{"compound": "hcp Fe", "method": "DFT-PBEsol", "mean atomic volume [Å³ per atom]": 9.8, "expt.": "Fe (Im-3m): volume = 11.76 Å³/atom (298 K, diffraction)"}
{"compound": "In₄GaP₃As₂", "space_group": "R3m", "method": "GFN1-xTB (tight binding)", "mean atomic volume [Å³ per atom]": 26.0}
{"compound": "BaAl₂S₄", "space_group": "I422", "method": "WC", "mean atomic volume [Å³ per atom]": 24.9}
{"compound": "SrCu₃S₄", "space_group": "Cmmm", "method": "MACE-MPA-0 (machine-learned potential)", "mean atomic volume [Å³ per atom]": 22.4}
{"compound": "B₂PAs", "space_group": "P4̄m2", "system": "uniaxially strained by -3.6% along [100]", "method": "rMS-RPBEl", "mean atomic volume [Å³ per atom]": 12.5}
{"compound": "LaYCu₂O₄", "space_group": "P3̄m1", "method": "hybrid DFT (HSE06)", "mean atomic volume [Å³ per atom]": 16.7}
{"compound": "Ti3RhNi2", "space_group": "P4/mmm", "method": "DFT-PBEsol", "mean atomic volume [Å³ per atom]": 13.6}
{"compound": "SnSiGe2", "space_group": "P3m1", "system": "at 6 GPa", "method": "GFN1-xTB (tight binding)", "mean atomic volume [Å³ per atom]": 23.7}
{"compound": "InAl₃P₃As", "space_group": "Pmm2", "method": "r2SCAN+D3(BJ)", "mean atomic volume [Å³ per atom]": 22.0}
{"compound": "MgGeSbAsO₈", "space_group": "Cm", "method": "optB88-vdW", "mean atomic volume [Å³ per atom]": 12.1}
{"compound": "VCr₃W₂", "space_group": "Amm2", "method": "WC", "mean atomic volume [Å³ per atom]": 13.1}
{"compound": "Cu₂ZnCl₄", "space_group": "P4̄2m", "method": "DFT (r2SCAN)", "mean atomic volume [Å³ per atom]": 21.5}
{"compound": "Lu₂ZrInO", "space_group": "P4/mmm", "method": "mBEEF", "mean atomic volume [Å³ per atom]": 19.6}
{"compound": "AuBe", "space_group": "P213", "method": "PET-MAD-S 1.6 (machine-learned potential)", "mean atomic volume [Å³ per atom]": 13.0, "expt.": "volume = 12.71 Å³/atom (diffraction)"}
{"compound": "Cs₂K₂OAt₂", "space_group": "I4/mmm", "method": "SG4", "mean atomic volume [Å³ per atom]": 41.9}
{"compound": "B2 VRu", "space_group": "Pm3̄m", "method": "PET-OMAD-S (machine-learned potential)", "mean atomic volume [Å³ per atom]": 13.1, "expt.": "volume = 13.50 Å³/atom (diffraction)"}
{"compound": "Ru₄NiPdAl₄", "space_group": "Amm2", "method": "DFT (r2SCAN)", "mean atomic volume [Å³ per atom]": 13.3}
{"compound": "CsAuZnTe₂", "space_group": "Cmme", "method": "rev-vdW-DF2", "mean atomic volume [Å³ per atom]": 35.1}
{"compound": "GeSi4", "space_group": "I-4m2", "method": "hybrid DFT (HSE06)", "mean atomic volume [Å³ per atom]": 20.6}
{"compound": "CuF₃", "space_group": "R3̄c", "method": "DFT (r2SCAN)", "mean atomic volume [Å³ per atom]": 11.8}
{"compound": "Ti₂Cr", "space_group": "Cmcm", "system": "under an applied pressure of 2 GPa", "method": "hybrid DFT (HSE06)", "mean atomic volume [Å³ per atom]": 14.9}
{"compound": "Nb3Se", "space_group": "Pm-3n", "method": "PET-OMat-S (machine-learned potential)", "mean atomic volume [Å³ per atom]": 17.5}
{"compound": "LiBeN", "space_group": "P2₁/c", "method": "DFT (r2SCAN)", "mean atomic volume [Å³ per atom]": 8.4, "expt.": "volume = 8.58 Å³/atom (diffraction)"}
{"compound": "Pb₇Sn₃", "space_group": "C2/m", "system": "-2% (001) biaxial strain", "method": "DFT (r2SCAN)", "mean atomic volume [Å³ per atom]": 29.7}